Calculated properties

At the GGA-PBEsol level, PbCdTe<sub>2</sub> (#12) shows a volume per atom of 30.1 Å³ per atom.
According to GGA-PBEsol, Ga3B3As4Sb2 (P3m1) has a volume per atom of 19.6 Å³ per atom.
At the SevenNet-0 (machine-learned potential) level, Y<sub>2</sub>Pt<sub>4</sub>ZnGa<sub>3</sub> (#115) (uniaxially strained by -1.2% along [110]) shows a volume per atom of 18.6 Å³ per atom.
According to SevenNet-l3i5 (machine-learned potential), Cr5Al2C3 (R-3m) has a volume per atom of 10.7 Å³ per atom.
At the GGA-PBEsol level, ordered InP<sub>0.5</sub>Sb<sub>0.5</sub> (#115) (3 GPa) shows a volume per atom of 22.6 Å³ per atom.
At the LDA level, HfSnS<sub>2</sub>Se<sub>2</sub> (#10) shows a volume per atom of 22.6 Å³ per atom.
At the r²SCAN level, Ca<sub>4</sub>Zn<sub>2</sub>N<sub>2</sub>BiSb (#123) (P4/mmm-type order, 0% pairs of dissimilar atoms) shows a volume per atom of 20.5 Å³ per atom.
At the WC level, ordered In<sub>0.75</sub>Ga<sub>0.25</sub>Te<sub>0.5</sub>S<sub>0.5</sub> (#22) (6 GPa) (remark: doubtful: the k-mesh, or the interpolation on it, may be too coarse) shows a volume per atom of 23.3 Å³ per atom.
According to PET-OMAD-S (machine-learned potential), Rh6SnPb (C2/m) (C2/m order) has a volume per atom of 15.2 Å³ per atom.
At the HSE06+D3 level, C<sub>14</sub>H<sub>8</sub>O<sub>2</sub> (#14) shows a volume per atom of 9.8 Å³ per atom. Experimentally, it has a volume of 10.00 Å³/atom (296 K, diffraction).
At the HSE06+D3 level, ZrTiSnS<sub>6</sub> (#146) (ε<sub>biax</sub> = -1% in the (0001) plane) shows a volume per atom of 21.8 Å³ per atom.
According to MEAM (force field), VPt3 (Pm-3m) (at 3 GPa) has a volume per atom of 14.3 Å³ per atom. Experimentally, VPt3 (Pm-3m) at ambient pressure has a volume of 14.49 Å³/atom (diffraction).